Computed values

Task: estimate the HSE06 result for the (11-20) surface of Ca3N2 (P-3m1) (9.6 Å film).
Answer: calculated band gap 1.31 eV
Experimentally, bulk Ca3N2 (α, anti-bixbyite, Ia-3) has a band gap of 1.55 eV.

Task: estimate the PBEsol result for PbSn5Se2S4 (C2).
Answer: calculated band gap 0.00 eV

Q: What does BEEF-vdW give for a NbNiSi(001) slab (Pnma) (10.5 Å thin film)?
A: The calculated band gap is 0.00 eV.

Q: What does HSEsol give for a ScPd2Cu(100) slab (I4/mmm) (10.1 Å thin film)?
A: The calculated band gap is 0.00 eV.

Task: estimate the HSE06 result for In3Ga2AsSb4 (Imm2).
Answer: calculated band gap 0.24 eV

Task: estimate the PBE0 result for bct Si (I4/mmm).
Answer: calculated band gap 1.58 eV
Experimentally, Si (phase not stated) has a band gap of 1.12 eV (near room temperature).

Task: estimate the PBEsol result for a rhombohedral NiS(11-20) slab (14.1 Å thin film).
Answer: calculated band gap 0.00 eV
Measurements on bulk NiS (hexagonal NiAs-type, low-temperature phase, P63/mmc) find a band gap of 0.15 eV (single crystal, optical reflectivity).

Q: What does r2SCAN give for a HfNb2VN4(11-20) slab (P3m1) (5.9 Å thin film)?
A: The calculated band gap is 0.00 eV.

Task: estimate the HSE03 result for SrZnO2 (Pnma).
Answer: calculated band gap 3.62 eV
Measurements on SrZnO2 (Pnma) find a band gap of 3.95 eV (nanostructure, optical absorption edge).

Q: What does optB88-vdW give for a V5Ge(010) slab (Cmmm) (12.2 Å thin film)?
A: The calculated band gap is 0.00 eV.

Q: What does HSEsol give for CaCl2 (P4_2/mnm)?
A: The calculated band gap is 6.70 eV.
When CaCl2 (Pnnm) is measured, the band gap is 10.5 eV (single crystal, XPS and quantum yield).

Task: estimate the HSE06 result for ScTa5Nb3 (Imm2).
Answer: calculated band gap 0.00 eV

Task: estimate the HSE12s result for a (100) film of Rh4NiZn (about 13 Å thick (on the ordered crystal's own axes), with Pt for the outermost Ni).
Answer: calculated band gap 0.00 eV

Task: estimate the HSE12s result for a (10-10) slab of Y3RhGa3Sn2 (about 12 Å thick, orientation given in the ordered crystal's axes, with silicon in place of the outermost tin).
Answer: calculated band gap 0.00 eV

Task: estimate the HSE06 result for a K3CrH6(110) slab (Fm-3m) (8.9 Å thin film).
Answer: calculated band gap 3.50 eV

Task: estimate the PBEsol result for CuAg3Cd2Si2Te8 (C2).
Answer: calculated band gap 0.23 eV

Q: What does HISS give for the (010) surface of MgBeSe2 (Cm) (7.7 Å film)?
A: The calculated band gap is 4.33 eV.

Q: What does HSE06 give for a Ni7GaAs2(100) slab (I4/mmm) (3.6 Å thin film)?
A: The calculated band gap is 0.00 eV.

Q: What does LDA give for an InAu2Sb(11-20) slab (P-6m2) (6.5 Å thin film)?
A: The calculated band gap is 0.00 eV.

Q: What does HSE06 give for a (10-11) slab of Zn4Al (roughly 10 Å in thickness, corresponding to a {733} face of the cubic parent)?
A: The calculated band gap is 0.00 eV.

Q: What does rMS-RPBEl give for Ta2MoGa (P4/mmm)?
A: The calculated band gap is 0.00 eV.

Q: What does GW (G0W0 from r2SCAN) give for ordered CdS0.75Se0.25 (Cm)?
A: The calculated band gap is 1.96 eV.

Q: What does HSE06+D3 give for BaPbO2 (Pmc2_1)?
A: The calculated band gap is 2.43 eV.

Q: What does HSE03 give for the (110) surface of Ti2WRh (P4/mmm) (8.7 Å film)?
A: The calculated band gap is 0.00 eV.